Within r2SCANh, HgSe (mercury selenide) (P4<sub>2</sub>/mnm, #136) is found to have a V/N of 31 Å³/atom. In the lab, HgSe (F-43m) shows a volume of 27.98 Å³/atom (diffraction).

Cs<sub>2</sub>KInI<sub>4</sub> (P2/m, #10) was studied in PET-OMat-S+D3(BJ) (machine-learned potential), where its V/N equals 49 Å³/atom.

Hf<sub>2</sub>RuSi<sub>2</sub> (Immm, #71) was studied in r²SCAN, where its V/N equals 16 Å³/atom.

TiNbMoZn (P4mm, #99) (under uniaxial strain of -3% in the [001] direction) was studied in HSE, where its V/N equals 16 Å³/atom.

MgZrSb (P4/nmm) was studied in r²SCAN, where its V/N equals 23 Å³/atom.

AgIn<sub>3</sub>As<sub>2</sub>Se<sub>2</sub> (P-4m2, #115) was studied in r2SCAN+D3(BJ)-ATM, where its V/N equals 28 Å³/atom.

Within PET-OMat-S+D3(BJ) (machine-learned potential), wurtzite aluminum arsenide (at p = 4 GPa) is found to have a V/N of 22 Å³/atom. Experiment gives AlAs (F-43m) at ambient pressure a volume of 22.67 Å³/atom (diffraction).

Within HSE, YIn<sub>3</sub> (P6<sub>3</sub>/mmc, #194) is found to have a V/N of 25 Å³/atom. Measurements on YIn3 (Pm-3m) find a volume of 24.33 Å³/atom (diffraction).

Ni2Zn2Ge (P-3m1) was studied in r²SCAN, where its V/N equals 13 Å³/atom.

K<sub>2</sub>CaTa<sub>2</sub>O<sub>7</sub> (I4/mmm, #139) was studied in GGA-PBEsol, where its V/N equals 14 Å³/atom.

Nb2W (P-3m1) was studied in r²SCAN, where its V/N equals 17 Å³/atom.

CdFe<sub>2</sub>SiP (I4mm, #107) was studied in r²SCAN, where its V/N equals 14 Å³/atom.